First-principles data

DD-r2SCANH with spin-orbit coupling predicts that LiAsP$_{2}$O$_{7}$ in P1, triclinic has a calculated VBM–CBM gap of 7.59 eV.
r²SCAN predicts that InHgMg$_{2}$ in P4/mmm, tetragonal has a 300 K resistivity of 8-nm-wide square nanowires calculated with the r²SCAN functional of 14.1 uOhm cm.
r2SCAN+rVV10 predicts that KPH2Se2 in C2/c has a formation energy of -0.50 eV per atom.
GGA-PBEsol predicts that ScZrSi2 in Amm2 has a logarithmic average phonon frequency ω$_{log}$ of 26.5 meV and a λ⟨ω²⟩ of 183 meV².
r²SCAN gives KLuMo$_{2}$O$_{8}$ (potassium lutetium double molybdate) in P-3m1, trigonal a ρ$_{calc}$ of 4.04 g/cm3 and an atomisation energy per atom of 5.86 eV per atom.
In the lab, LiBO2 (phase not stated) shows a density of 2.18 g/cm³ (298 K, monoclinic). r2SCAN+rVV10 gives LiBO$_{2}$ (lithium metaborate) in I-42d, tetragonal a ρ$_{calc}$ of 2.92 g/cm3, an energy above the convex hull of competing phases of -42 meV per atom and an atomisation energy per atom of 6.01 eV per atom.
r²SCAN gives Be(N3)Cl in P2/c a calculated VBM–CBM gap of 4.52 eV.
GGA-PBE gives Tl$_{2}$AcSr in Fm-3m, cubic a ρ$_{calc}$ of 8.53 g/cm3, an energy above the convex hull of competing phases of -1 meV per atom, an atomisation energy per atom of 2.72 eV per atom and a D(E$_{F}$) of 0.94 per eV per atom.
linear response in PBEsol gives AuThSi in I4$_{1}$md, tetragonal an electron-phonon coupling parameter λ$_{el}$-ph of 0.70.
r²SCAN predicts that Bi$_{2}$Au$_{3}$Y$_{3}$Sb$_{2}$ in I2$_{1}$3, cubic has a V/N of 25.1 Å3/atom.
r²SCAN predicts that RuSc$_{3}$ in I-42m, tetragonal has a formation energy of -0.34 eV per atom.
r²SCAN gives PrRhC2 in Amm2 a formation energy of -0.38 eV per atom.
a learned potential, quasi-harmonic to first order, on a structure that the potential relaxed and DFT didn't gives Rh$_{3}$Ce$_{4}$ in I-43d, cubic a MLIP-predicted CLTE at T = 300 K, averaged over the three axes of 9.2 ppm/K, a mean linear thermal expansion coefficient from 300 to 1000 K predicted by a machine-learning potential of 9.3 ppm/K, a thermodynamic Grüneisen parameter at 300 K computed with a machine-learned interatomic potential of 1.14, a thermal pressure coefficient at 300 K from a machine-learning potential of 1.92 MPa/K, an axial thermal expansivity along a at T = 300 K using a machine-learned force field of 9.2 ppm/K and a linear thermal expansivity parallel to b at T = 300 K (machine-learned force field) of 9.2 ppm/K.
In experiments on BaTeO3 (P21/m), the smallest direct gap is 3.8 eV (powder, diffuse reflectance). HSE gives BaTeO$_{3}$ (barium tellurite) in R3c, rhombohedral a calculated lowest direct bandgap of 4.42 eV.
r2SCAN+D4 predicts that GeSb$_{3}$Te$_{5}$I in R3m, rhombohedral has a net spin moment of 0.00 μB/atom.
r²SCAN gives TlPb2Nb3O10 in Pmc21 a net spin moment of 0.00 μB/atom.
r²SCAN predicts that PtBaGe in P2$_{1}$3, cubic has a solar absorption efficiency of a flat surface of 53 %, a −ε$_{1}$/ε$_{2}$ at 633 nm of 0.00, a reflectivity at 633 nm of 41 % and a light transmittance τ$_{v}$ of a layer of thickness 10 nm under daylight illumination of 31 %.
r²SCAN predicts that NbHgS$_{2}$ in P-6m2, hexagonal (wavelength: 633, thickness: 10) has a minimum plasma energy over polarizations of 1.74 eV, a ratio of the two largest principal plasma energies (smaller/larger) of 1, a transparency bandwidth above the lowest plasmon energy of 0.09 eV, a reflectivity at 633 nm of 27 %, a −ε$_{1}$/ε$_{2}$ at 633 nm of 0.00 and a lightness L* of 61.
r2SCAN+rVV10 gives BiMnS2Br in C2/m an electron density-of-states effective mass of 0.83 m_e, a m*$_{e}$ along the lightest axis of 0.25 m_e, a m*$_{e}$ along the heaviest axis of 2.74 m_e, an energy separation to the next conduction band at the CBM of 0.48 eV, a m*$_{DOS}$,h of 1.90 m_e and a hole effective mass in the lightest direction of 0.63 m_e.
r²SCAN predicts that OsKO$_{3}$N in Cc, monoclinic has a formation energy of -1.05 eV per atom.
r²SCAN gives SrZnPH in P3m1 a formation energy of -0.85 eV per atom.
HSE gives Al$_{2}$BiYO$_{6}$ in R3, rhombohedral a net spin moment of 0.00 μB/atom.
r²SCAN gives CuScAsI in P-3m1, trigonal (remark: without LO-TO splitting) a top zone-centre optical mode of 277 cm-1.
r²SCAN predicts that PbHgCa in P6$_{3}$mc, hexagonal has a solar absorption efficiency of a flat surface of 42 %, a −ε$_{1}$/ε$_{2}$ at 532 nm of 0.30, a reflectivity at 532 nm of 68 %, a light transmittance τ$_{v}$ of a layer of thickness 10 nm under daylight illumination of 11 %, an absolute reflectance anisotropy between polarizations at 532 nm of 4 points and a ratio of the two largest principal plasma energies (smaller/larger) of 1.